- HfZrGeTiO8 (I-4): PBE effective mass of electrons 2.60 m_0
- ZrPtS2Se2, sheet, +0.75% biaxial strain in its plane: HSE06@PBE computed band-gap energy 1.29 eV
- hexagonal CdTe: SevenNet-l3i5 (machine-learned potential) volume per atom 36.4 A^3/atom; vs expt.: CdTe (F-43m): volume 34.01 Å³/atom (diffraction)
- CGe2Sn3 (I-4m2), +2.25% biaxial strain in the (001) plane, other dimensions held: PBE average DOS within approximately ±0.2 eV of the Fermi level 0.198 states/eV per atom, energy difference ΔE with respect to the unstrained lattice 9.776 meV atom⁻¹, mean in-plane stress σ∥ (positive = tensile) 2.732 GPa
- Al2HfO6Pb (I-42m): SevenNet-l3i5 (machine-learned potential) (remark: without LO-TO splitting) highest-frequency Γ mode without LO–TO splitting 712 1/cm
- Co3IrRh2 (Cm), +6.75% shear strain between [010] and [001]: r2SCAN average DOS within approximately ±0.2 eV of the Fermi level 0.965 states/eV per atom, spin polarisation near the Fermi level -19.55 %, largest on-site spin moment 2.109 μ_B
- AgCd (Pm-3m): r2SCAN (remark: without LO-TO splitting) highest-frequency Γ mode without LO–TO splitting 130 1/cm
- ordered Si0.5Ge0.5 (P-6m2): GFN1-xTB (tight binding) (remark: without LO-TO splitting) highest-frequency Γ mode without LO–TO splitting 435 1/cm; vs expt.: Si0.5Ge0.5 (diamond-type random alloy, Fd-3m): highest zone-centre phonon 490 cm⁻¹ (film, 300 K, Raman scattering)
- ordered InP0.5Sb0.5 (Cm): LDA average DOS within approximately ±0.2 eV of the Fermi level 0.411 states/eV per atom
- Fe4Co3Pt (P4/mmm), +1% biaxial strain in the (100) plane: PBE average DOS within approximately ±0.2 eV of the Fermi level 0.980 states/eV per atom, spin polarisation near the Fermi level -69.06 %, largest on-site spin moment 2.829 μ_B, energy difference ΔE with respect to the unstrained lattice 0.885 meV atom⁻¹, mean in-plane stress σ∥ (positive = tensile) 1.352 GPa
- MgS2SeZn2 (P3m1), -1.5% biaxial strain in the (0001) plane: PBE volume per atom 21.8 A^3/atom
- CuO2Sn (P4mm): optB88-vdW incompressibility 37 GPa
- Hf2S4Se2Ti (P-3m1): PBE+D3(BJ) (remark: doubtful: the gap is so narrow that the bands may be crossed or inverted) computed band-gap energy 0.03 eV
- O6OsTc (P4/mmm), +1.5% uniaxial strain along [001]: PET-OMAD-S (machine-learned potential) volume per atom 13.1 A^3/atom
- MgHgSe2 (P-6m2): PBE+D3(BJ) ρ_calc 5.432 g/cm^3, mean nearest-neighbor separation 2.623 Å, length of lattice vector a 4.329 Å, c 14.43 Å, mean Mg-site bond distance (CN = 3) 2.614 Å
- S2Se4Sn3, two-dimensional crystal, +1% uniaxial strain in its plane, at right angles to a shortest lattice vector: HSE06@PBE computed minimum direct energy gap 1.988 eV
- BiFeO6Sr2 (I4/mmm): PBE+U total magnetic moment per atom 0.00 Bohr magnetons per atom
- Ge3O8Ti (P2/m), on the lattice of Ge3HfO8: r2SCAN harmonic average of the effective mass of holes over crystal directions 1.503 m_0
- F3Li2Na (P2/m), -1% biaxial strain in the (010) plane: PET-MAD-S 1.6 (machine-learned potential) volume per atom 9.5 A^3/atom
- F4InTi (P-43m): HSE06 total magnetic moment per atom 0.17 Bohr magnetons per atom
- CGeSeZn (I2_12_12_1), at 20 GPa: WC volume per atom 14.6 A^3/atom
- ordered Sc0.75In0.25N (R-3m), +1.6% biaxial strain in the (0001) plane: PBE volume per atom 12.2 A^3/atom
- Heusler GeMnNi2, -3% uniaxial strain along [001]: PET-OMat-S (machine-learned potential) volume per atom 12.1 A^3/atom
- CdCu4S5 (R3m): PBEsol volume per atom 18.2 A^3/atom
- NbS2Se6W3 (Cm), +1.6% biaxial strain in the (001) plane: PBE+D3(BJ) computed band-gap energy 0.00 eV
- BaSrHf2O6 (P4/mmm), +1.5% biaxial strain in the (001) plane: PBEsol energy difference ΔE with respect to the unstrained lattice 7.244 meV atom⁻¹, mean in-plane stress σ∥ (positive = tensile) 5.633 GPa
- AlN: PBEsol minimum optical phonon frequency ω_min at the Γ point (imaginary modes negative) 235.7 1/cm, average high-frequency dielectric constant 4.563, zero-frequency electronic refractive index (directional average) 2.136, birefringence Δn (ne − no) 0.054; vs expt.: electronic permittivity 4.6, refractive index 2.11 (at 1550 nm, 300 K)
- Fe6MoO12 (P1): PBE+U volume per atom 10.6 A^3/atom
- CoFe (Pm-3m): AM05 volume per atom 10.9 A^3/atom; vs expt.: volume 11.66 Å³/atom (diffraction)
- Se3Cl2 (P21/c), -2.4% uniaxial strain along [100]: LDA computed minimum direct energy gap 1.565 eV
- BiSbSe3, two-dimensional crystal: HSE06 conduction band minimum below the vacuum level 4.77 eV
- AgBiO2 (R-3m): PBE (remark: doubtful: it includes the strain energy of another functional's geometry) formation energy per atom -0.70 eV atom⁻¹